## AgGaY2 (space group P4/mmm)
PBEsol+SOC results
density of states N(E) averaged over approximately EF ± 0.2 eV: 0.708 states/eV per atom
mean Fermi speed: 3.498 10⁵ m/s

## GeSi (space group Fmmm), -1.5% biaxial strain parallel to (001), zero out-of-plane strain
r²SCAN results
strain energy: 6.445 meV per atom
mean biaxial stress (tension positive): -3.015 GPa

## C3Ge4Si3Sn2 (space group P1)
HSE06 results
E_f: 0.6 eV/atom

## Al2SrTe4 (space group I422), biaxially strained by -0.75% in the (001) plane
r²SCAN results
mean atomic volume: 33 Å³ per atom

## Cd5S2Se3 (space group R3m)
Stillinger-Weber (force field) results
mean atomic volume: 27 Å³ per atom

## AuBrCl (space group P21/m)
vdW-DF-cx results
computed Eg: 0.0 eV

## AuI2In (space group C2/m), -0.5% uniaxial deformation along [100]
MACE-MPA-0 (machine-learned potential) results
strain energy: 0.010 meV per atom
uniaxial stress σ (positive in tension): -0.016 GPa

## Fe2Ga2S5 (space group P-3m1), +1.2% uniaxial strain along [11-20]
LDA results
remark: not the ground state
net spin moment: 0.8 μB per atom

## Al3CuTi4 (space group P4/mmm)
HSE06 results
density of states N(E) averaged over approximately EF ± 0.2 eV: 0.511 states/eV per atom

## CsSScTe (space group R3m)
r2SCANh results
computed Eg: 1.5 eV

## CoGaHfOs (space group F-43m)
GGA-PBEsol results
E_f: -0.4 eV/atom

## In2P2Sr (space group P63/mmc)
GGA-PBEsol results
mean atomic volume: 26 Å³ per atom
lab value: volume 25.86 Å³/atom (90 K, diffraction)

## N2OZr2 (space group I4/mmm)
HSE06 results
remark: without LO-TO splitting
highest phonon wavenumber at q = 0 (without LO–TO splitting): 758 1/cm

## cubic CdSe (space group F-43m)
HSE06 results
computed Eg: 1.5 eV
lab value: band gap 1.7 eV (zincblende, 300 K)

## As2CaMg4P2Sr (space group Cm)
MS1 results
directional harmonic mean hole mass ⟨1/mh*⟩⁻¹: 0.351 m0
ΔE_mix vs. P3m1 CaMg2PAs and P3m1 SrMg2PAs: 5.017 meV per atom

## Cl6KPb2Tl (space group R3)
AM05 results
mean atomic volume: 34 Å³ per atom

## NaSnGaF6 (space group P312)
GGA-PBEsol results
directional harmonic mean hole mass ⟨1/mh*⟩⁻¹: 1.046 m0
modulus of rigidity (Hill average): 18.71 GPa
VRH Young's modulus: 50.78 GPa
elastic stiffness c11: 88.79 GPa
elastic stiffness c12: 57.79 GPa

## CdI2-type GeI2 (space group P-3m1)
r2SCAN+rVV10 results
mean atomic volume: 35 Å³ per atom
lab value: GeI2 (P-6m2): volume 32.94 Å³/atom (diffraction)

## Al2MnS2Se2 (space group P1)
DD-RSH-CAM results
net spin moment: 0.7 μB per atom

## KSbS (space group P21/m)
HSE12s results
computed Eg: 1.0 eV

## BaCd2O3 (space group P-3m1)
r²SCAN results
E_f: -1.7 eV/atom

## TaTi3Zn2 (space group P-3m1), cell parameters taken from Ti3TaSn2
GGA-PBEsol results
density of states N(E) averaged over approximately EF ± 0.2 eV: 1.432 states/eV per atom
unscreened plasma energy averaged over polarisation directions: 2.734 eV
basal-plane Drude plasma energy ħω_p: 2.634 eV
ħω_p,c: 2.925 eV
product of resistivity and electron mean free path, averaged over directions: 13.01 10⁻¹⁶ Ω m²
in-plane ρ0 × λ (⊥ c): 14.25 10⁻¹⁶ Ω m²

## S3Se2Sn3Te (space group Cm)
r2SCAN+D3(BJ) results
remark: without LO-TO splitting
highest phonon wavenumber at q = 0 (without LO–TO splitting): 308 1/cm

## CdK2O4Pb (space group P2/m)
mBJ results
directional harmonic mean hole mass ⟨1/mh*⟩⁻¹: 1.903 m0

## RuTaVW (space group F-43m)
LDA results
Poisson's ratio from the Hill-averaged bulk and shear moduli: 0.318
polycrystalline longitudinal sound velocity: 5.431 km s⁻¹
shear sound speed (polycrystalline): 2.805 km s⁻¹
Debye characteristic temperature from elastic data: 383.4 K

## LaPdZn4 (space group F-43m)
GGA-PBEsol results
minimum optical phonon frequency ω_min at the Γ point (imaginary modes negative): 26.65 1/cm

## Rh2In3 (space group P-3m1), -2.4% uniaxial strain along [0001], other dimensions held
GGA-PBEsol results
remark: without LO-TO splitting
highest phonon wavenumber at q = 0 (without LO–TO splitting): 229 1/cm

## Cu2SnTe3 (space group Imm2), P = 3 GPa
GGA-PBEsol results
mean atomic volume: 27 Å³ per atom

## RbPN2 (space group I4/mcm)
GGA-PBEsol results
Debye characteristic temperature from elastic data: 235.8 K

## HfMgPdPt (space group F-43m)
TM results
density of states N(E) averaged over approximately EF ± 0.2 eV: 0.537 states/eV per atom
mean Fermi speed: 5.973 10⁵ m/s

## AgScTi (space group P4/nmm)
GGA-PBEsol results
minimum optical phonon frequency ω_min at the Γ point (imaginary modes negative): 76.85 1/cm
phonon-limited basal-plane resistivity at room temperature: 36.66 micro-ohm cm
e-ph resistivity at room temperature (I ∥ c): 61.82 micro-ohm cm
EPC constant λ: 0.503
electronic mean free path at room temperature: 3.497 nm

## Ta2Pb (space group I4/mmm), -1.2% biaxial strain in the (110) plane
GGA-PBEsol results
computed Eg: 0.0 eV